[HSE06 hybrid DFT] Ba4Fe6O12(SeO4) (I-43m): calculated E_g = 4.45 eV
[HSE06 hybrid DFT] V4WMo3O22 (Cc): calculated E_g = 2.45 eV
[GW (G₀W₀@r2SCAN)] KTaSe2 (P6_3/mmc), start: r²SCAN: calculated E_g = 1.05 eV
[HSE06 hybrid DFT] K3DySc2O6 (P6_3/mcm) (remark: 4f levels left out): calculated E_g = 5.50 eV
[HSE06+D3] Lu2Te3 (R-3m): calculated E_g = 1.20 eV
[r2SCAN meta-GGA] PmAlO3 (P63/mmc) (remark: 4f levels left out): calculated E_g = 4.04 eV
[r2SCAN meta-GGA] Y3InAs2Te2 (P6_3/mmc): calculated E_g = 0.00 eV
[r2SCAN meta-GGA] MgCd2O3 (Cmc2_1): calculated E_g = 1.29 eV
[r2SCAN+rVV10] ScGeTe3 (P2_1/m): calculated E_g = 0.00 eV
[r2SCAN+U+rVV10] CuMg(OH)4 (C2/c): calculated E_g = 2.74 eV
[HSE06 hybrid DFT] CsLa3P2Se2 (R-3m): calculated E_g = 1.11 eV
[r2SCAN+rVV10] (H3O)8NiSn3Cl24·32H2O (P-1): calculated E_g = 1.27 eV
[HSE06 hybrid DFT] Cu2CdGe3S8 (P1): calculated E_g = 1.91 eV
[HSE06 hybrid DFT] skippenite (Bi2TeSe2): calculated E_g = 1.19 eV; vs measured: Bi2TeSe2 (alloy, R-3m): band gap = 0.25 eV (ARPES at 10-80 K)
[HSE06 hybrid DFT] CsIr4Al3Si (P4/nmm): calculated E_g = 0.00 eV
[HSE06 hybrid DFT] NaNbO3 (P2/c): calculated E_g = 5.27 eV; vs measured: NaNbO3 (Pbcm): band gap = 3.78 eV (295 K, spectroscopic ellipsometry)
[r2SCAN meta-GGA] Ta4N3 (R-3m): calculated E_g = 0.00 eV
[HSEsol] Mg8Cd7Sn16GeP32 (P-4): calculated E_g = 0.54 eV
[HSE06 hybrid DFT] NaO3 (Pcca): calculated E_g = 3.29 eV
[HSE06 hybrid DFT] LiSb(PO4)2 (C2/m): calculated E_g = 4.69 eV
[HSE06 hybrid DFT] Na4MgMoN4 (I222): calculated E_g = 3.01 eV
[an optimally tuned hybrid with spin-orbit coupling] W3PoTe12O48 (P-1): calculated E_g = 3.40 eV
[DFT (PBEsol)] BaMg27B48 (P-62m): calculated E_g = 0.00 eV
[HSE06 hybrid DFT] Ra2InSb2F (P2_12_12_1): calculated E_g = 1.47 eV
[r2SCAN+rVV10] KHf20HTe8 (Pm): calculated E_g = 0.00 eV
[HSE06 hybrid DFT] Al2SbAs (I-42d): calculated E_g = 1.82 eV
[r2SCAN meta-GGA] Ca6PtGa2 (P-62m): calculated E_g = 0.00 eV
[HSE06 hybrid DFT] HgMoO4 (C2/c): calculated E_g = 3.52 eV
[HSE06 hybrid DFT] Ba2LuNbO6 (Fm-3m): calculated E_g = 4.53 eV
[HSE06 hybrid DFT] LiHgZn3InS6 (C2): calculated E_g = 2.60 eV
[HSE06 hybrid DFT] BeSb2O6 (P42/mnm): calculated E_g = 3.60 eV
[DFT (PBEsol)] KMnO2 (Cmcm): calculated E_g = 0.84 eV